compound & space group & system & method & remark & result & experimental value \\
\hline
GaBP$_2$ & R3m & uniaxially strained by +1% along [0001], zero transverse strain & PBEsol & - & energy relative to the unstrained cell 1.333 meV/atom; uniaxial stress, positive in tension 2.763 GPa & - \\
Ti$_4$O$_5$ & I4/m & P = 6 GPa & rSCAN & - & density of states within about 0.2 eV of the Fermi level 0.418 states/eV per atom & - \\
Hf$_2$TiNb$_2$N$_5$ & Immm & - & PBE & doubtful: it includes the strain energy of another functional's geometry & formation energy -1.4 eV/atom & - \\
VSSe & - & 2D sheet, -0.5% in-plane biaxial strain & PBE & - & mean distance to the nearest neighbour 2.383 Å; height between the outermost atoms 3.200 Å; shortest distance from V to its first shell of neighbours 2.327 Å; longest distance from V to its first shell of neighbours 2.520 Å & - \\
ordered In₀.₂₅Ga₀.₂₅Al₀.₅Sb & Cm & - & HSE06@PBE & - & calculated band gap 0.7 eV & - \\
AgCu$_2$Sn & R-3m & P = 3 GPa & r2SCAN & - & volume 15 Å³/atom & - \\
VSiC$_2$ & P6$_3$mc & -2.25% uniaxial deformation along [1-100] & vdW-DF-cx & - & density of states within about 0.2 eV of the Fermi level 0.493 states/eV per atom & - \\
ordered Zr$_{0.5}$Ti$_{0.5}$O$_2$ & I-4m2 & +2% (001) biaxial strain, out-of-plane dimension fixed & r2SCAN & - & calculated band gap 2.5 eV & unstrained Zr0.5Ti0.5O2 (alloy, Pbcn): band gap = 3.65 eV (diffuse reflectance at room temperature) \\
CdBe$_3$SSe$_3$ & R3m & - & PBE0@PBE & - & calculated smallest direct gap 4.102 eV & - \\
LiYZnP$_2$ & Pmmm & - & LAK & - & density of states within about 0.2 eV of the Fermi level 0.186 states/eV per atom & - \\
CoPt$_2$Ni$_3$ & Cm & +2.4% equibiaxial strain in (100) & PBEsol & - & net magnetic moment 0.7 μB/atom & - \\
BiSbSe$_3$ & R3m & - & PET-MAD-S 1.6+D3(BJ) (machine-learned potential) & - & volume 28 Å³/atom & - \\
ordered W$_{0.5}$Mo$_{0.5}$Se$_3$ & Amm2 & - & PET-MAD-S 1.6 (machine-learned potential) & doubtful: it relaxed to a cell whose proportions differ from the given one's by over 8% & volume 29 Å³/atom & - \\
TlCu$_7$O$_4$ & C2/m & - & PBE+D3(BJ) & - & mean electron effective mass 0.16 m_e & - \\
KMgNiO6I & P312 & +3.6% biaxial strain in the (0001) plane, other dimensions held & HSEsol & - & calculated band gap 3.8 eV & - \\
Pb$_5$C$_4$Ge & R3m & P = 0.5 GPa & PW91 & - & density of states within about 0.2 eV of the Fermi level 0.195 states/eV per atom & - \\